First-principles data

We ran EAM (force field) on WTa in I4$_1$/amd, #141 and found that its energy relative to the Cmmm order is 0.216 meV/atom.
We ran AM05 on MoZrN$_2$ in P4/mmm, #123 and found that its volume is 11 Å³ per atom.
We ran LDA on Cu2InGaSe4 in I-4 and found that its volume is 22 Å³ per atom.
When Mn$_3$S$_2$Te in P3m1, #156 (cell parameters taken from Cd$_3$S$_2$Te) is calculated with HSE06, the net magnetic moment is 2.5 μB per atom.
When ZrSi2 in Fddd (-3% biaxial strain in the (001) plane) is calculated with PBEsol, the density of states within about 0.2 eV of the Fermi level is 0.342 states/eV per atom, the energy relative to the unstrained cell is 32.64 meV/atom and the mean in-plane stress, positive in tension is -11.68 GPa.
We ran r²SCAN+D3(BJ) on Mo2S3Te in P3m1 (-1.5% biaxial strain in the (0001) plane) and found that its lattice constant a is 3.206 Å, its lattice constant c is 12.83 Å, its density is 6.044 g/cm³, its mean distance to the nearest neighbour is 2.450 Å, its shortest distance from Mo to its first shell of neighbours is 2.390 Å and its longest distance from Mo to its first shell of neighbours is 2.693 Å.
We ran PBEsol on Sn$_2$Zn$_2$P$_3$As in C2, #5 ((010) biaxial strain, ε$_∥$ = +2%, ε$_⊥$ = 0) and found that its mean distance to the nearest neighbour is 2.444 Å, its shortest distance from P to its first shell of neighbours is 2.392 Å and its longest distance from P to its first shell of neighbours is 2.557 Å.
We ran revPBE on SnTaSe$_4$ in P2/m, #10 (remark: doubtful: it includes the strain energy of another functional's geometry) and found that its formation energy is -0.5 eV per atom.
When MgMn$_2$B$_2$ in Cmmm, #65 is calculated with SevenNet-l3i5 (machine-learned potential), the bulk modulus is 124 GPa.
When zinc-blende InP in F-43m is calculated with PBE+D3(BJ), the volume is 25 Å³ per atom. In the lab, it shows a volume of 25.41 Å³/atom (diffraction).
When 2H-SiC ((10-10) in-plane biaxial strain of -0.8%) is calculated with PBE+D3, the volume is 10 Å³ per atom. Measurements on unstrained SiC (P63mc) find a volume of 10.34 Å³/atom (diffraction).
When ZnCd$_3$Se$_3$Te in P3m1, #156 is calculated with Stillinger-Weber (force field), the elastic constant C44 is 27.11 GPa, the Poisson's ratio (Hill average) is 0.273, the longitudinal speed of sound in a polycrystal is 4.022 km/s, the transverse speed of sound in a polycrystal is 2.246 km/s and the elastic Debye temperature is 245.6 K.
When TiTlCsBr$_6$ in P3m1, #156 is calculated with PET-MAD-S 1.6 (machine-learned potential), the elastic constant C44 is 1.60 GPa and the Poisson's ratio (Hill average) is 0.314.
We ran PBE on a sheet of InGaS2 and found that its calculated band gap is 1.8 eV.
When GaCuSSe in Cc, #9 (at 8 GPa) is calculated with PBE, the mean electron effective mass is 0.12 electron masses.
When wurtzite InSb ((0001) in-plane biaxial strain of -1%) is calculated with r2SCAN, the energy relative to the unstrained cell is 2.148 meV/atom and the mean in-plane stress, positive in tension is -1.011 GPa.